Computed values

Mn2ZnGa (I4/mmm) | DFT (r2SCAN) | volume: 14.1 Å³ per atom
YPbNaCl$_{6}$ (P$\bar{3}$1c, no. 163) | r2SCAN+rVV10 | volume: 28.1 Å³ per atom
MnFeZnN (R3m) | DFT (r2SCAN) | volume: 11.5 Å³ per atom
Tl$_{3}$KCs$_{2}$Cl$_{6}$ (C2/m, no. 12) | r2SCAN+rVV10 | volume: 33.5 Å³ per atom
C$_{5}$H$_{4}$INO (P2$_{1}$/c, no. 14) | r2SCAN+rVV10 | volume: 12.8 Å³ per atom [measured: volume = 13.63 Å³/atom (295 K, diffraction)]
PtTaTe$_{2}$ (P2$_{1}$/c, no. 14) | r2SCAN+rVV10 | volume: 24.5 Å³ per atom
Al$_{9}$Ir$_{3}$La$_{2}$ (Cmcm, no. 63) | DFT (r2SCAN) | volume: 17.4 Å³ per atom
LaNiAuSi2 (I-4m2) | DFT (r2SCAN) | volume: 17.9 Å³ per atom
Sn$_{2}$CuPd$_{4}$La (R$\bar{3}$m, no. 166) | DFT (r2SCAN) | volume: 19.1 Å³ per atom
K3Ca2HgF9 (P-3m1) | DFT (r2SCAN) | volume: 17.6 Å³ per atom
Ag$_{3}$Mg$_{6}$Ba$_{2}$ (P$\bar{6}$2m, no. 189) | DFT (r2SCAN) | volume: 27.9 Å³ per atom
Zn$_{11}$AuSc (C2/m, no. 12) | DFT (r2SCAN) | volume: 15.1 Å³ per atom